{"compound": "β-InSe", "system": "two-dimensional structure, 2 layers", "method": "PBE+D3(BJ)", "mean NN distance [Å]": 2.662, "z_max − z_min of the atomic positions [Å]": 13.77, "mean layer spacing [Å]": 8.386}
{"compound": "CuNiSb2", "space_group": "P-3m1, no. 164", "method": "DFT-r2SCAN", "V/N [Å³/atom]": 18, "experiment": "volume 18.26 Å³/atom (diffraction)"}
{"compound": "PbCdRh2Ge2", "space_group": "Cm, no. 8", "method": "SevenNet-0 (machine-learned potential)", "remark": "doubtful: the cell and its end members may not have kept one structure", "ΔE_mix vs. Fmm2 Rh2CdPb3 and Fmm2 Rh2CdGe3 [meV atom⁻¹]": 63.40}
{"compound": "SnTiS3Se", "space_group": "P3m1, no. 156", "system": "bromine replacing selenium, 1 in 4", "method": "DFT-HSE06", "remark": "doubtful", "calculated largest energy gap near the Fermi level [eV]": 0.714, "total magnetization of the cell [μB]": 0.500, "largest local magnetic moment (spin contribution) [μB]": 0.163}
{"compound": "HfZrS4", "space_group": "Pc", "method": "DFT-PBE", "remark": "doubtful: it includes the strain energy of another functional's geometry", "ΔE_mix vs. Pca21 ZrS2 and Pca21 HfS2 [meV atom⁻¹]": 0.158}
{"compound": "AgPAsI(110) surface", "space_group": "Pmm2, no. 25", "system": "8.2 Å film", "method": "DFT-PBEsol", "work function [eV]": 5.2}
{"compound": "InBr3", "system": "two-dimensional structure", "method": "HSEsol", "valence band maximum below the vacuum level [eV]": 8.2}
{"compound": "hcp Ni(10-10) surface", "system": "8.6 Å film", "method": "DFT-PBE", "work function [eV]": 4.9, "experiment": "Ni (Fm-3m): work function 5.01 eV (outgassed surface, photoelectric threshold)"}
{"compound": "NbTaVC3", "space_group": "P3m1, no. 156", "system": "neutral carbon self-interstitial, 24-atom cell", "method": "DFT-r2SCAN", "electronic density of states near the Fermi level (within about 0.4 eV) [states/eV per atom]": 0.387}
{"compound": "IrRu(11-20) surface", "space_group": "P-6m2, no. 187", "system": "5.5 Å film", "method": "rVV10", "electronic density of states near the Fermi level (within about 0.2 eV) [states/eV per atom]": 1.699}
{"compound": "SiGeC2O8", "space_group": "P1, no. 1", "method": "DFT-PBEsol", "average electron effective mass [m₀]": 0.90}
{"compound": "4H-SiC(10-10) surface", "system": "5.4 Å film, hydrogen-capped", "method": "HSE06@PBE", "calculated direct gap Eg,dir [eV]": 4.209, "experiment": "bulk SiC (3C, F-43m): smallest direct gap 6.0 eV (298 K)"}